Computed values

We ran r²SCAN+U on Na₂V₃O₈ [P4bm, no. 100] (remark: the magnetic order is undecided) and found that its max. atomic moment is 0.65 μ_B, its magnetization is 0.06 T and its ferromagnetic stabilization energy relative to the lowest competing magnetic order is 0.0 meV per magnetic atom. We ran r²SCAN on Co2NbAl [I4/mmm] and found that its max. atomic moment is 1.24 μ_B, its magnetization is 0.45 T, its absolute value of the spin polarization at EF is 100 % and its ferromagnetic stabilization energy relative to the lowest competing magnetic order is 73 meV per magnetic atom. Experimentally, Co2NbAl (Fm-3m) has a saturation moment per atom of 0.338 μB (at 4.2 or 5 K). Experimentally, Co2NbAl (Fm-3m) has an ordered moment of 0.67 μB (for Co). We ran r²SCAN+U on MnV₂O₇ [P2₁, no. 4] and found that its max. atomic moment is 2.52 μ_B, its magnetization is 0.00 T and its ferromagnetic stabilization energy relative to the lowest competing magnetic order is -4 meV per magnetic atom. We ran r²SCAN on MnSiTe3 [C2/m] and found that its max. atomic moment is 4.18 μ_B, its magnetization is 0.31 T, its absolute value of the spin polarization at EF is 100 % and its ferromagnetic stabilization energy relative to the lowest competing magnetic order is 37 meV per magnetic atom. We ran r²SCAN on La₂Ir [R3̄m, no. 166] (remark: the magnetic order is undecided) and found that its max. atomic moment is 0.04 μ_B, its magnetization is 0.05 T and its absolute value of the spin polarization at EF is 0.00 %. When FeVO4 [Cmcm] is calculated with r²SCAN+U, the max. atomic moment is 3.99 μ_B, the magnetization is 0.00 T and the ferromagnetic stabilization energy relative to the lowest competing magnetic order is -23 meV per magnetic atom. Experiment gives FeVO4 (P-1) an ordered moment of 4.51 μB (for Fe, the largest of three sites, along the ellipse's major axis, at 2 K, by neutron diffraction). We ran vdW-DF-cx on GdSI [Pmmn, no. 59] and found that its max. atomic moment is 6.88 μ_B, its magnetization is 0.00 T and its ferromagnetic stabilization energy relative to the lowest competing magnetic order is -6 meV per magnetic atom. We ran r²SCAN on Cu₆Al₁₉Se₃₂ [P4̄, no. 81] (remark: the magnetic order is undecided) and found that its max. atomic moment is 0.10 μ_B, its magnetization is 0.01 T and its absolute value of the spin polarization at EF is 70 %. We ran r²SCAN on perovskite SrRhO₃ [Pnma, no. 62] and found that its max. atomic moment is 0.50 μ_B, its magnetization is 0.19 T, its absolute value of the spin polarization at EF is 100 % and its ferromagnetic stabilization energy relative to the lowest competing magnetic order is 27 meV per magnetic atom. We ran r²SCAN on ZrCo₄Zn [F4̄3m, no. 216] and found that its max. atomic moment is 1.68 μ_B, its magnetization is 0.84 T, its absolute value of the spin polarization at EF is 60 % and its ferromagnetic stabilization energy relative to the lowest competing magnetic order is 50 meV per magnetic atom. We ran HSE06 on NbMnSi [P-62m] (remark: the magnetic order is undecided) and found that its max. atomic moment is 3.67 μ_B, its magnetization is 0.85 T and its ferromagnetic stabilization energy relative to the lowest competing magnetic order is 34 meV per magnetic atom. When VAs₂ [I4/mcm, no. 140] is calculated with r²SCAN, the max. atomic moment is 1.46 μ_B, the magnetization is 0.00 T, the absolute value of the spin polarization at EF is 0.00 % and the ferromagnetic stabilization energy relative to the lowest competing magnetic order is -110 meV per magnetic atom. We ran r²SCAN+U on Ba4Cu3ScO9 [Pm-3n] and found that its max. atomic moment is 0.31 μ_B, its magnetization is 0.01 T, its absolute value of the spin polarization at EF is 3 % and its ferromagnetic stabilization energy relative to the lowest competing magnetic order is -7 meV per magnetic atom. We ran r²SCAN on Sr₂La₂Cu₂CoO₁₀ [I4/mmm, no. 139] (remark: the magnetic order is undecided) and found that its max. atomic moment is 1.54 μ_B, its magnetization is 0.13 T, its absolute value of the spin polarization at EF is 7 % and its ferromagnetic stabilization energy relative to the lowest competing magnetic order is 5 meV per magnetic atom. When Mn₁₃(As₃O₆)₄(OH)₁₄ [P1̄, no. 2] is calculated with r²SCAN+U+rVV10 (remark: the magnetic order is undecided), the max. atomic moment is 4.25 μ_B, the magnetization is 0.05 T and the ferromagnetic stabilization energy relative to the lowest competing magnetic order is -5 meV per magnetic atom. We ran r²SCAN on GdGa [Cmcm, no. 63] and found that its max. atomic moment is 7.24 μ_B, its magnetization is 1.82 T, its absolute value of the spin polarization at EF is 14 % and its ferromagnetic stabilization energy relative to the lowest competing magnetic order is 6 meV per magnetic atom. Measurements on GdGa (Cmcm) find an ordered moment of 6.7 μB (for Gd, give or take 0.4, at 3.6 K, by neutron diffraction, on a powder).